ZnSrC2O6 [No. 148] (under biaxial strain of +1.5% in the (10-10) plane) was studied in DFT-r2SCAN, where its mean atomic volume equals 11.7 Å3/atom.
Within DFT-HSE06, strontium hafnium vanadium oxide (SrHfV2O8) [No. 12] is found to have a mean atomic volume of 15.5 Å3/atom.
Within DFT-r2SCAN, the Ba-Cu-Ga compound BaCuGa2 [No. 166] is found to have a mean atomic volume of 23.8 Å3/atom.
Within DFT-PBEsol, chalcopyrite cadmium germanium diarsenide (at a pressure of 2 GPa) is found to have a softest optical mode frequency at q = 0 (negative if unstable) of 36.82 1/cm.
monoclinic zirconium(IV) oxide (at a pressure of 10 GPa) was studied in DFT-r2SCAN, where its softest optical mode frequency at q = 0 (negative if unstable) equals 188.0 1/cm, its orientation-averaged phonon thermal conductivity at 300 K equals 16.52 W/m·K and its mean phonon thermal conductivity κph at 300 K, excluding phonon-isotope scattering equals 16.75 W/m·K. In the lab, ZrO2 (monoclinic, P21/c) shows a thermal conductivity of 7.1 W/(m K) (ceramic, 298 K, undoped).
Within DFT-r2SCAN, the Pd-Sn compound PdSn2 [No. 140] is found to have a mean atomic volume of 21.1 Å3/atom. When PdSn2 (I41/acd) is measured, the volume is 21.37 Å³/atom (diffraction).
Within HISS, Ag2ScGaSSe3 [P1] (remark: doubtful) is found to have a reciprocal of the direction-averaged inverse hole effective mass of 1.086 m₀.
NaK3Cs2H4F2 [No. 5] (ε_biax = +1.5% in the (001) plane, all other strains zero) was studied in DFT-PBEsol, where its strain energy Es equals 1.271 meV atom⁻¹ and its half-trace of the in-plane stress tensor (compression negative) equals 0.577 GPa.
Within DFT-HSE06, ScMo5 [C2/m] is found to have a near-Fermi-level density of states (DOS, window half-width ≈ 0.2 eV) of 0.546 states/eV per atom.
Within DFT-PBEsol, the Y-Pd-Ag compound Y3PdAg2 [No. 123] (remark: without LO-TO splitting) is found to have a top zone-centre optical mode of 165 1/cm.
Within AM05, magnesium aluminum silicide (MgAl2Si2) [No. 164] is found to have an enthalpy of formation of 0.02 eV/atom.
dizinc titanate (Zn2TiO4) [No. 74] (constrained to the Zn2HfO4 lattice) was studied in DFT-r2SCAN, where its avg. NN distance rNN equals 2.017 Å and its mean bond length between the Ti site and its 6 nearest neighbours equals 2.019 Å.
chalcopyrite SnBeAs2 was studied in DFT-PBEsol, where its mean atomic volume equals 22.0 Å3/atom.
the Ba-Zn-Cd compound BaZnCd3 [No. 107] was studied in DFT-HSE06, where its mean atomic volume equals 27.5 Å3/atom.
Within HSE03, barium strontium gold oxide (Ba2SrAu3O6) [No. 12] (remark: doubtful: the run may have ended in a false, metastable or unconverged electronic or spin state) is found to have a calculated energy band gap of 0.00 eV.
Rb2CrF5 [P4/mmm] was studied in rMGGAC, where its magnetic moment per atom equals 0.00 μB per atom.
Ca2HfZr3Ir4 [C222] was studied in DFT-PBEsol, where its longitudinal sound velocity vl (polycrystalline) equals 4.190 km s⁻¹, its polycrystalline transverse sound velocity equals 1.851 km s⁻¹ and its Debye temperature derived from elastic moduli equals 222.6 K.
Within DFT-PBEsol, HfZr3CN3 [No. 38] (constrained to the Zr3NbCN3 lattice) is found to have a near-Fermi-level density of states (DOS, window half-width ≈ 0.2 eV) of 0.269 states/eV per atom.
strontium iridium silicide (SrIrSi) [No. 129] was studied in HSE12s (remark: without LO-TO splitting), where its top zone-centre optical mode equals 398 1/cm.
the Zr-Ta-Ag-Au compound Zr2Ta2AgAu [No. 99] was studied in DFT-PBEsol, where its near-Fermi-level density of states (DOS, window half-width ≈ 0.4 eV) equals 0.827 states/eV per atom, its Γ-point frequency of the computational cell's topmost phonon branch equals 199.8 1/cm and its formation energy referenced to the P4/nmm phases of ZrTaAg and ZrTaAu equals -3.289 meV atom⁻¹.
SrPdAuSi2 [I-4m2] (+1.2% uniaxial strain along [110]) was studied in DFT-r2SCAN, where its mean atomic volume equals 19.2 Å3/atom.
Within DFT-r2SCAN, rubidium sodium zinc fluoride (Rb2NaZnF6) [No. 225] (constrained to the K2NaZnF6 lattice) is found to have a softest optical mode frequency at q = 0 (negative if unstable) of 103.0 1/cm.
Within MACE-MPA-0 (machine-learned potential), Zr3C2N [No. 164] is found to have a G_Hill of 182.6 GPa, a Hill Young's modulus EH of 445.3 GPa, an elastic tensor component C11 of 508.4 GPa, an elastic tensor component C12 of 145.2 GPa, an elastic tensor component C13 of 145.8 GPa and an elastic tensor component C33 of 488.3 GPa.
Within vdW-DF3-opt2, InGa3As4 [Pmm2] is found to have a mean atomic volume of 24.3 Å3/atom.